First-principles data

formula  symmetry  system  experiment  theory  remark  result
orthorhombic PdSi  -  -  -  r2SCAN meta-GGA  -  distance from Pd to its farthest first-shell neighbor 2.913 Å
monoclinic SrCr2O5  P2_1/m  -  -  HSE06 hybrid DFT  doubtful  direction-averaged hole mass mh (harmonic mean) 1.931 m0
triclinic C10H8Br2Cl2N2Pd  P-1  -  a = 5.465, b = 6.96, c = 9.592 Å (150 K, X-ray diffraction, on the paper's own axes)  r2SCAN+D3(BJ)  -  unit-cell edge length a 5.304 Å; b 7.074 Å; unit cell dimension c 9.507 Å; crystallographic density Dx 2.388 g/cm3; nearest-neighbor distance averaged over all atoms 1.326 Å; min. H–1NN distance 1.080 Å
InGaAl4Sb4P2  Cm  on the lattice of InGaAl4Sb4As2  -  HSE06 hybrid DFT  -  calculated Eg (direct) 0.698 eV
Cd5S4Se  I4/m  -  -  HSE06 hybrid DFT  -  calculated Eg (direct) 1.328 eV; optical transition energy (median) 5.364 eV
cubic Si3N4  -  +0.8% uniaxial strain along [110]  unstrained Si3N4 (cubic spinel, Fd-3m): band gap = 4.8 eV (powder, soft X-ray absorption and emission spectroscopy)  mTASK  -  calculated band gap Eg 5.01 eV
orthorhombic BaMg6Ag2Au2  Amm2  -  -  r2SCAN meta-GGA  -  calculated band gap Eg 0.00 eV
trigonal WNb2S4Se2  P3m1  +3% biaxial strain in the (0001) plane  -  r2SCAN+D3(BJ)  -  strain perpendicular to the (0001) plane -0.936 %
orthorhombic ScNbF8  Amm2  -  -  rev-vdW-DF2  -  cell volume per atom 12.1 Å3/atom
tetragonal PtCoCu6  P4/mmm  -  -  r2SCAN meta-GGA  -  density of electronic states g(E) within roughly 0.2 eV on either side of the Fermi level 0.371 states/eV per atom; degree of spin polarisation around EF -25.32 %; maximum atom-resolved spin moment 1.812 μB
trigonal NaLiSc2S4  P3m1  -3% biaxial strain in the (0001) plane  -  HSE06 hybrid DFT  -  cell volume per atom 18.4 Å3/atom
trigonal NaAlW2O8  P-3m1  -  -  MACE-MPA-0 (machine-learned potential)  without LO-TO splitting  highest-frequency Γ mode without LO–TO splitting 972 cm-1